When ScSnTe [P4/nmm] is calculated with DFT-PBEsol, the cell volume per atom is 24 Å³/atom.
When Al2In2NP3 [C2, monoclinic] is calculated with hybrid DFT (HSE06), the cell volume per atom is 20 Å³/atom.
We ran DFT (r2SCAN) on GaIn3Sb2As2 [P3m1, trigonal] and found that its cell volume per atom is 30 Å³/atom.
When Ba8Si3GeO16 [Pm, monoclinic] is calculated with r²SCAN+rVV10, the cell volume per atom is 16 Å³/atom.
We ran SevenNet-0 (machine-learned potential) on Zr2N2Te [P63/mmc, hexagonal] (at 5 GPa) and found that its cell volume per atom is 16 Å³/atom.
We ran r²SCAN+D3(BJ) on TiSnTe4 [P2/m, monoclinic] and found that its cell volume per atom is 30 Å³/atom.
We ran DFT-PBEsol on WLuSr2O6 [C2/m, monoclinic] and found that its cell volume per atom is 13 Å³/atom.
When V2NSb [P63/mmc] is calculated with DFT (r2SCAN), the cell volume per atom is 13 Å³/atom.
When TiV2Co6Sn3 [Immm] (at 16 GPa) is calculated with DFT-PBEsol, the cell volume per atom is 12 Å³/atom.
When InAl2NAs2 [Imm2] (-2.25% biaxial strain in the (100) plane) is calculated with r²SCAN+SOC, the cell volume per atom is 19 Å³/atom.
We ran MACE-MPA-0+D3(BJ) (machine-learned potential) on gadolinium vanadate [P4/nbm, tetragonal] and found that its cell volume per atom is 12 Å³/atom. Experiment gives GdVO4 (I41/amd) a volume of 13.86 Å³/atom (293 K, diffraction).
When rocksalt rubidium chloride is calculated with DFT (r2SCAN), the cell volume per atom is 36 Å³/atom. As measured, it has a volume of 35.60 Å³/atom (diffraction).